Ta2V3Cu (P6_3/mmc, hexagonal) by r²SCAN => B0 206 GPa
AgIrF7 (Imma) by PBE => largest local moment 0.94 Bohr magnetons, saturation magnetic polarisation Js 0.00 T, Fermi-level spin polarization magnitude 0.0 %, E(lowest non-FM order) − E(FM) -1 meV per magnetic atom
GdSi (Pnma, orthorhombic) by r²SCAN (remark: the magnetic order is undecided) => net magnetization 0.0 μB/atom [expt.: saturation moment per atom = 3.65 μB (single crystal, in a saturating field, 4.2 K, pulsed-field magnetization up to 40 T)]
PdHg (Imma, orthorhombic) by r²SCAN => formation energy from the elements -0.2 eV per atom [expt.: PdHg (P4/mmm): formation enthalpy = -11.3 kcal/mol]
YBi2O4Br (P4/mmm, tetragonal) by PBE => B0 65 GPa
MnP2O6 (C2, monoclinic) by PBE => largest local moment 3.95 Bohr magnetons, saturation magnetic polarisation Js 0.00 T, E(lowest non-FM order) − E(FM) -6 meV per magnetic atom
rhombohedral FeF3 (R-3c, rhombohedral) by r²SCAN+U => ρ 3.65 g/cm³, decomposition energy ΔEd (compound minus competing phases) -275 meV per atom [expt.: density = 3.52 g/cm³ (D0_12)]
Mo3Ir (Pm-3n, cubic) by PBE => net magnetization 0.0 μB/atom
NaAuTl (Cmcm) by PBE0 => ρ 9.98 g/cm³
CoVF9 (P1, triclinic) by r²SCAN+U => net magnetization 0.0 μB/atom
Cr2SiO4 (Fddd, orthorhombic) by r²SCAN+rVV10 => formation energy from the elements -2.4 eV per atom
Mn2GeO6 (P4_2/mnm, tetragonal) by r²SCAN => net magnetization 0.0 μB/atom
Cu2ZrF6 (P-31m, trigonal) by HSE06+D3 => net magnetization 0.0 μB/atom
Fe5O8 (C2/m, monoclinic) by r²SCAN+U => formation energy from the elements -1.5 eV per atom
NaNiPO4·3H2O (P3, trigonal) by r²SCAN+U+rVV10 => volume 8 A^3/atom
FeN (P6_3mc, hexagonal), double counting: following, kelvin: 600 by PBEsol+DMFT at 600 K, paramagnetic => Eg (DMFT, paramagnetic) 1.1 eV, largest PM-state long-lived site magnetic moment along one axis calculated with DMFT 4.3 Bohr magnetons, highest DMFT-calculated instantaneous local moment along the quantization axis 4.34 Bohr magnetons